crystal & symmetry & case & method & remark & result & experiment \\
\hline
C6H16Al2Cl4N2 & P-1 & - & HSE06+BSE & - & binding energy of the lowest direct exciton 1.705 eV; energy of the lowest bright exciton 5.826 eV; refractive index at 589 nm with excitons 1.694 & - \\
PrRbSe$_2$ & R$\bar{3}$m & P = 1 GPa & HSE06 & - & calculated band gap 0.00 eV & - \\
Sc3Ga2Al3P8 & Cmm2 & +1.6% biaxial strain in the (001) plane & r²SCAN & doubtful & hole mass (harmonic mean over directions) 1.553 m_e & - \\
AgIn$_2$NaSe$_4$ & Fmm2 & - & HSE06 & - & calculated band gap 1.37 eV & - \\
SbTe & Fm-3m & on the lattice of AsTe & HSE06 & - & density of states within about 0.2 eV of the Fermi level 0.437 states/eV per atom; mean Fermi velocity 17.18 10⁵ m/s & - \\
AuCs$_5$O$_2$Se & P4/mmm & - & PBEsol & - & formation energy -1.07 eV per atom & - \\
BaHLaS$_2$ & P4/nmm & - & r²SCAN & - & density 4.373 g/cm³; mean distance to the nearest neighbour 2.696 Å; lattice constant a 4.232 Å; mean distance from the H site to its 4 nearest neighbours 2.638 Å & - \\
LiCaLuF6 & P3 & +1.6% uniaxial strain along [1-100] & RS-DDH & - & calculated band gap 12.42 eV & - \\
AlIn$_2$N$_3$ & P$\bar{3}$m1 & - & HSE06 & - & calculated band gap 2.28 eV & - \\
Ag$_3$Ba$_2$S$_2$Se$_2$ & I4/mmm & - & HSE06 & - & density of states within about 0.2 eV of the Fermi level 0.108 states/eV per atom & - \\
AsGa$_2$In$_3$Sb$_4$ & R3m & ε$_{biax}$ = +0.5% in the (0001) plane & r²SCAN & - & density of states within about 0.2 eV of the Fermi level 0.028 states/eV per atom; energy relative to the unstrained cell 0.474 meV/atom; mean in-plane stress, positive in tension 0.516 GPa & - \\
Ag2HgSiS3Te & Cm & -2% biaxial strain in the (010) plane & PET-OMAD-S (machine-learned potential) & - & energy relative to the unstrained cell 4.752 meV/atom; mean in-plane stress, positive in tension -1.584 GPa & - \\
ErRbS$_2$ & R$\bar{3}$m & - & AK13 & - & largest spin moment on one atom 2.747 μB & - \\
monoclinic zirconium(IV) oxide & P2$_1$/c & under uniaxial strain of -3% in the [001] direction & r²SCAN & - & calculated smallest direct gap 4.341 eV & unstrained ZrO2 (monoclinic, P21/c): smallest direct gap = 5.3 eV (electron energy loss spectroscopy) \\
AuCu3-type Al$_3$Pu & - & ε$_{biax}$ = +1.5% in the (001) plane & r²SCAN & - & volume 19.5 Å³ per atom & - \\
Ag$_2$IrMn$_3$ & Pm & - & GAM & - & magnetic moment 0.64 μB per atom & - \\
NiSi$_5$TaTi & P4/mmm & - & HSE12 & - & lowest optical phonon at the zone centre (negative if imaginary) -174.0 cm⁻¹ & - \\
KMnCl3 & Pm-3m & - & PBEsol & - & hole mass (harmonic mean over directions) 0.985 m_e; largest spin moment on one atom 4.158 μB & KMnCl3 (α, Pnma): ordered moment = 4.6 μB (for Mn) \\
IrMnPtTi & Pmmm & at the lattice parameters of TiMnCoPt & r²SCAN-L & - & density of states within about 0.2 eV of the Fermi level 0.806 states/eV per atom; mean Fermi velocity 3.928 10⁵ m/s; spin polarisation near the Fermi level -29.65 %; largest spin moment on one atom 2.588 μB & - \\
AlCr$_3$ & Pm$\bar{3}$n & - & BEEF-vdW & - & bulk modulus 209 GPa & - \\
Co$_2$Hf$_2$InIr$_2$Zn & P$\bar{4}$m2 & - & PET-OMat-S (machine-learned potential) & - & volume 15.9 Å³ per atom & - \\
CaCo$_6$Hf$_4$Mg$_3$ & Pm & - & vdW-DF2 & - & volume 17.7 Å³ per atom & - \\
Pd5Ag2As & I4/mmm & - & PET-MAD-S 1.6 (machine-learned potential) & doubtful: it relaxed to a cell whose proportions differ from the given one's by over 8% & formation energy -0.16 eV per atom & - \\
Sr2HfIrO6 & C2/m & at 10 GPa & rSCAN & - & magnetic moment 0.10 μB per atom & - \\
AsNb$_9$O$_{25}$ & P4/n & under uniaxial strain of +3% in the [110] direction & PBEsol & - & volume 13.7 Å³ per atom & - \\
PtS$_8$Sn$_2$Ta & P2/m & - & revTPSS & doubtful: it includes the strain energy of another functional's geometry & formation energy -0.48 eV per atom & - \\
MgZn5Se4Te2 & P31m & - & r²SCAN & - & hole mass (harmonic mean over directions) 0.326 m_e & - \\
Mn$_2$NpSi$_2$ & I4/mmm & - & r²SCAN & doubtful & volume 16.2 Å³ per atom & - \\
AgAuZnSiS4 & I-4 & - & WC & - & volume 20.2 Å³ per atom & - \\
Co$_6$FePd & Cmmm & - & r²SCAN & - & volume 11.6 Å³ per atom & - \\
GaPtV & Cmcm & under uniaxial strain of -3% in the [010] direction & r²SCAN & - & density of states within about 0.4 eV of the Fermi level 0.621 states/eV per atom; largest spin moment on one atom 1.764 μB & - \\
Ga$_4$SnTe$_7$ & Pc & - & r²SCAN & - & hole mass (harmonic mean over directions) 0.460 m_e & - \\